optPBE-vdW run on SbTeSe4 (#5) finished: N(E) within ~0.4 eV of EF = 0.361 states/eV per atom
mBEEF run on InGa3BAs5 (#160), 8 GPa finished: computed Eg = 0.00 eV
TASK run on HfO2 (Pmn21) finished: computed lowest direct bandgap = 5.490 eV [measured: HfO2 (monoclinic, P21/c): smallest direct gap 5.61 eV (powder, 300 K, diffuse reflectance)]
rVV10 run on C16H10ZnN4O2 (#2) (remark: doubtful) finished: conduction-band effective mass = 5.03 m_0
PBEsol+DMFT run on ordered Fe2CoSi0.5Ge0.5 (#115) finished: largest lasting magnetic moment of any d shell in the paramagnetic regime = 2.480 Bohr magnetons, largest instantaneous d-shell moment m_inst = 2.699 Bohr magnetons
r2SCAN meta-GGA run on MgGdPd4In2 (#166) finished: volume per atom = 18.2 A^3/atom
HSE06 hybrid DFT run on NbNi6Ge6 (P6/mmm) finished: N(E) within ~0.4 eV of EF = 0.418 states/eV per atom, VRH shear modulus G = 85.34 GPa, polycrystalline Young's modulus (Hill) = 221.1 GPa, stiffness matrix element C11 = 270.4 GPa, stiffness matrix element C12 = 116.3 GPa, stiffness matrix element C13 = 114.3 GPa
DFT (PBEsol) run on RbTe (P-62m) finished: volume per atom = 45.5 A^3/atom
HSE06+D3(BJ) run on C2CuN2Se2 (#12) (remark: doubtful: it includes the strain energy of another functional's geometry) finished: formation energy from the elements = 0.51 eV atom⁻¹
DFT (PBEsol) run on BaSrCaFeO6 (#131) finished: N(E) within ~0.4 eV of EF = 0.490 states/eV per atom, spin polarization near the Fermi level = -43.48 %, highest spin moment of any atom = 2.209 Bohr magnetons
optB86b-vdW run on TaNi7 (#225) finished: N(E) within ~0.2 eV of EF = 1.311 states/eV per atom, spin polarization near the Fermi level = -22.24 %, highest spin moment of any atom = 0.288 Bohr magnetons
DFT-LDA run on TiB3 (#166) (remark: doubtful: it includes the strain energy of another functional's geometry) finished: formation energy from the elements = -0.60 eV atom⁻¹
DFT (PBEsol) run on BeSiN2 (#31) finished: E − E(Pna21 ordering) = 134.5 meV per atom
DFT-LDA run on MoAlF6 (#225) finished: highest spin moment of any atom = 2.512 Bohr magnetons
DFT (PBEsol) run on Ba2Ni4Zn3Ga (#115) finished: N(E) within ~0.2 eV of EF = 0.593 states/eV per atom
HSE06+D3(BJ) run on C18H10F2N2O4 (#2), 3 GPa finished: N(E) within ~0.4 eV of EF = 0.057 states/eV per atom